Computed values

We ran r²SCAN on LiNi₄Cu₇ (space group No. 2) (remark: +2.52 eV and +2.45 eV on other faces) and found that its OOH adsorption energy (r2SCAN) is 2.83 eV.

When Hf₂Ge (space group No. 140) (ion: Hf, by: vacancy, directions: 1) is calculated with a search for hops corrected in HSE06 (with a learned potential, which alone relaxed some or all structures), the V_Hf hopping barrier E_mig for the easiest percolating pathway at the HSE06 level is 1.99 eV.

When Bi₁₅PdV₁₆O₆₄ (space group No. 44) is calculated with r²SCAN, the formation energy per atom is -2.1 eV per atom.

We ran the study of a defect (r²SCAN+rVV10, against HSE06's band edges, with one trapped carrier's self-interaction removed) on substitutional K on the Mg site in ordered Mg₀.₇₅Cd₀.₂₅Se (space group No. 215) and found that its ΔEf of the defect at midgap under optimal growth conditions for its formation is 1.60 eV.

When N in an interstitial position in Fe₂₁Al₂B₆ (space group No. 225) is calculated with r²SCAN, the interstitial nitrogen binding energy is -0.14 eV, the excess volume of the cell with one added N atom over the pristine cell is 6.1 Å³ and the change in total magnetic moment of the cell on adding one N atom is 0.78 Bohr magnetons.

We ran r²SCAN on a (210)-oriented surface of NbPdB (space group No. 62) and found that its work function φ is 4.5 eV.

We ran r²SCAN+U+rVV10 on Mn₃WO₆ (space group No. 146) and found that its formation energy per atom is -2.1 eV per atom.

We ran r²SCAN+rVV10 on LaGaBi₂ (space group No. 191) and found that its V/N is 29 A^3/atom. In experiments on LaGaBi2 (P6/mmm), the volume is 29.10 Å³/atom (295 K, diffraction).

We ran r²SCAN on a (001)-oriented surface of La₄Al₃O₁₀ (space group No. 139) and found that its r²SCAN adsorption energy E_ads of molecularly adsorbed CH₄ is -0.08 eV.

We ran r²SCAN on Hf₄CuGe₄ (space group No. 62) and found that its V/N is 18 A^3/atom.

We ran r²SCAN on Fe₂Zn₅ (space group No. 156) and found that its compression modulus is 106 GPa.

When Ca3Ni4Si4N3 (space group I4/mmm) is calculated with r²SCAN, the formation energy per atom is -0.9 eV per atom.

We ran r²SCAN+rVV10 on ordered Mg₀.₅Cd₀.₅Te (space group No. 160) and found that its formation energy per atom is -0.8 eV per atom.

We ran r²SCAN+U+rVV10 on SrBiFeTiO₆ (space group No. 146) and found that its formation energy per atom is -2.5 eV per atom.

We ran r²SCAN on Nb₄₈Si₁₅Sb (space group No. 1) and found that its magnetization M is 0.0 μ_B/atom.

When a (100)-oriented surface of Ag₂GeTe₂Se (space group No. 36) is calculated with r²SCAN+rVV10, the IP is 5.1 eV.